DFT results

Task: estimate the r2SCAN result for orthorhombic MnPdTe (Pnma, no. 62).
Answer: magnetic energy difference ΔE = E_other − EFM (lowest-energy other order) -94 meV per magnetic atom

Q: What does r2SCAN+U give for orthorhombic Na3CaFe2(PO4)3 (Cmcm, no. 63) (remark: without LO-TO splitting)?
A: The highest optical phonon frequency at Γ is 1151 cm⁻¹.

Task: estimate the r2SCAN result for orthorhombic NaC4 (Immm, no. 71).
Answer: net magnetization 0.00 Bohr magnetons per atom

Q: What does B3LYP give for tetragonal Zn2TiO4 (P4122, no. 91) (remark: without LO-TO splitting)?
A: The highest optical phonon frequency at Γ is 710 cm⁻¹.
When Zn2TiO4 (alloy, Fd-3m) is measured, the highest zone-centre phonon is 721 cm⁻¹ (295 K, polarized Raman).

Q: What does HSE06 give for monoclinic CuAlSi2As4 (Pc, no. 7)?
A: The largest principal value of the lattice thermal conductivity tensor at 300 K (HSE06, phonon BTE) is 22.38 W/(m K).

Task: estimate the r2SCAN result for the (11-20) surface of BaCa2SbN (P63/mmc).
Answer: surface energy 0.89 J/m^2

Q: What does HSE06 give for Bi2GaAsTe6 (R-3)?
A: The theoretical minimum direct band gap is 0.79 eV.

Q: What does r2SCAN give for orthorhombic LuHf3C4 (Cmmm, no. 65)?
A: The formation enthalpy is -0.89 eV/atom.

Task: estimate the r2SCAN result for Tl2AgInSb2Te2Se4 (P-3m1).
Answer: εs 99.4

Q: What does the Boltzmann equation for a metal (on r2SCAN's electron-phonon coupling, with PBEsol's spin-orbit correction) give for HfN (P63/mmc) (spin-orbit: if heavy)?
A: The phonon-limited electrical resistivity at 300 K is 32.64 μΩ·cm, the ρph(300 K) along the best-conducting direction (r2SCAN, SOC-corrected where applicable) is 20.51 μΩ·cm, the resistivity along the most resistive direction divided by that along the least resistive (r²SCAN, any spin-orbit correction included) is 2.26, the r2SCAN electron mean free path at 300 K, including any spin-orbit correction is 15.3 nm, the Drude relaxation time at 300 K (r2SCAN, with any spin-orbit correction) is 24.2 fs and the r2SCAN square-wire resistivity ρ (w = 8 nm, T = 300 K, any SOC correction included) is 39.4 μΩ·cm.
In experiments on HfN (Fm-3m), the resistivity is 33 μΩ cm (295 K, handbook value).

Task: estimate the r2SCAN+rVV10 result for the (001) surface of monoclinic ScSbS3 (P21/m, no. 11).
Answer: surface energy 0.14 J/m^2

Task: estimate the r2SCAN+rVV10 result for triclinic MgCd3Sb2As6 (P1, no. 1).
Answer: shear modulus μ 20 GPa and Young modulus 52 GPa

Q: What does r2SCAN+rVV10 give for the (111) surface of Sb4TeSe5 (P21)?
A: The surface energy is 0.38 J/m^2.

Q: What does r2SCAN, from the Fermi surface give for orthorhombic SrAuAl4 (Cmcm, no. 63)?
A: The average plasma frequency ωp is 4.77 eV.

Q: What does r2SCAN give for the (01-18) surface of Ti4GeB4N (R3m)?
A: The surface energy is 2.38 J/m^2.

Task: estimate the the Boltzmann equation for a metal (r2SCAN, scaled by Ziman's formula, with PBEsol's spin-orbit correction) result for trigonal Y4Te2Se3 (P-3m1, no. 164) (spin-orbit: if heavy).
Answer: phonon contribution to the resistivity at 77 K from Ziman's formula with the r2SCAN functional and any spin-orbit coupling (SOC) correction 37.09 μΩ·cm

Q: What does r2SCAN give for tetragonal LiMgAgZnAs2 (P-4m2, no. 115)?
A: The V/N is 18.9 Å³ per atom.

Task: estimate the r2SCAN result for RbNaMgCl4 (P21/c).
Answer: formation enthalpy -2.17 eV/atom

Q: What does r2SCAN+rVV10 give for tetragonal MgAl2SnAs4 (I-4, no. 82)?
A: The net magnetization is 0.00 Bohr magnetons per atom.

Q: What does PBEsol give for monoclinic MoRe3O8 (P2, no. 3)?
A: The formation enthalpy is -1.70 eV/atom.

Q: What does r2SCAN give for tetragonal W2Re2Al3 (I4/mmm, no. 139)?
A: The V/N is 14.7 Å³ per atom.

Q: What does r2SCANh give for Ge3Si (P-4m2)?
A: The V/N is 21.9 Å³ per atom.

Q: What does Boltzmann equation in r2SCAN+rVV10, with Cs's mass set to 23 give for CsInSe2 (C2/c) (temperature: 300, mass of: Cs, mass: 23.0)?
A: The Tr(κph)/3 at T = 300 K from the phonon Boltzmann equation at the r2SCAN level, with one atomic species assigned a different mass is 0.43 W/(m K), the lattice thermal conductivity along the most conductive direction at 300 K (BTE, r2SCAN, atomic mass of one element changed) is 0.52 W/(m K), the lowest directional κL at 300 K (r2SCAN, phonon BTE, mass of one element altered) is 0.25 W/(m K), the κ_lat anisotropy ratio (max/min) at 300 K from the r2SCAN phonon BTE with mass substitution on a single element is 2.11, the direction-averaged κL at 300 K without isotope scattering (r2SCAN phonon BTE, modified atomic mass for one element) is 0.43 W/(m K) and the mean phonon Γ/ω at 300 K (r2SCAN BTE, atomic mass of one species altered) is 7.17 %.

Task: estimate the r2SCAN result for K3MgP (P4/nmm) (remark: the magnetic order is undecided).
Answer: maximum atomic magnetic moment μ_max 0.03 Bohr magnetons, saturation magnetization 0.01 T, abs((N_↑ − N_↓)/(N_↑ + N_↓)) at EF 4 % and magnetic energy difference ΔE = E_other − EFM (lowest-energy other order) 4 meV per magnetic atom